Computed values

[PBEsol] O1 Tl2, freestanding sheet, bilayer, one layer rotated by 180°, Tl over deeper-lying Tl: theoretical band gap = 0.79 eV
[PBEsol] Ca1 Cl4 Pb1 [#166], m/n superlattice, m = 2, n = 2: ρ = 4.147 g cm⁻³, average nearest-neighbour interatomic distance = 2.882 Å, cell parameter a = 4.803 Å, c = 46.79 Å, mean interatomic distance between calcium and its 8 nearest neighbouring atoms = 2.890 Å, mean interatomic distance between lead and its 8 nearest neighbouring atoms = 2.982 Å
[PBE] Co1 Fe1 Ni1 [#25], m/n superlattice, m = 1, n = 1: mean interatomic distance between nickel and its 12 nearest neighbouring atoms = 2.504 Å
[PBE] Ni2InSb [Pmn21]: formation energy from the elements = -0.15 eV atom⁻¹
[CHGNet 0.3.0 (machine-learned potential)] AgAu [P3m1], 2 + 2 superlattice: V/N = 17.9 Å³/atom
[PBEsol] Br3 Cd2 Cl3 Cs2 [#166], m/n superlattice, m = 1, n = 1: conduction-band effective mass = 0.18 mₑ
[LDA] SnGe3S2TeSe [Pm], 2 + 2 superlattice (remark: doubtful: the gap is so narrow that the bands may be inverted): harmonic mean of the directional hole effective masses = 0.455 mₑ
[PBEsol] Mo1 N1 [#194]: formation energy from the elements = -0.63 eV atom⁻¹ [expt.: Mo1 N1 (phase not stated): formation enthalpy -0.369 eV/atom]
[vdW-DF-C09] MoSSe, sheet, two layers, turned 180°, S over a hollow: interlayer binding energy E_b of the two sheets = 0.466 J m⁻²
[GFN1-xTB (tight binding)] Mo2 Nb1 S8 Ta1 [#6], m/n superlattice, m = 1, n = 1: bulk elastic modulus = 57 GPa
[PBEsol] HfCd2 [Fd-3m] (remark: doubtful: the average over energy may be far from the value at the Fermi level itself, and can even change the other way): DOS within ~0.4 eV of E_F = 0.964 states/eV per atom
[PBE] Nb1 Sb1 Te8 [#83], m/n superlattice, m = 2, n = 2: V/N = 32.9 Å³/atom
[PET-OMat-S (machine-learned potential)] AuInSe2, sheet (remark: doubtful: it includes the strain energy of another functional's geometry): formation energy from the elements = -0.28 eV atom⁻¹
[PBE] Cu3 Sn1 [#194]: V/N = 14.7 Å³/atom [expt.: Cu3 Sn1 (Cmcm): volume 14.29 Å³/atom (293 K, diffraction)]
[rev-vdW-DF2] CoBr2, sheet, two layers, parallel, Br over a deeper Br: ionization energy = 6.05 eV
[CHGNet 0.3.0 (machine-learned potential)] BaSrHfZrO6 [F-43m], 1 + 1 superlattice: V/N = 14.8 Å³/atom